Simulation summary

Compound & Symmetry & Case & experiment & Functional & Remark & Result \\
\hline
2H-InCuO₂ & - & - & InCuO2 (R-3m): volume 13.60 Å³/atom (diffraction) & SevenNet-l3i5 (machine-learned potential) & - & volume 14.2 Å³/atom \\
SiP & - & two-dimensional structure, -1% in-plane biaxial strain & - & r²SCAN & doubtful & electron effective mass m* 0.66 m_e \\
HgCaGeSb₂ & #187 & (0001) biaxial strain, ε = -2.4% & - & PBEsol & - & D(E) averaged from about 0.2 eV below to about 0.2 eV above EF 0.484 states/eV per atom \\
ZnPbSSe & #156 & -1.5% uniaxial strain parallel to [0001] & - & rev-vdW-DF2 & - & mean lateral strain ε_lat 0.044 % \\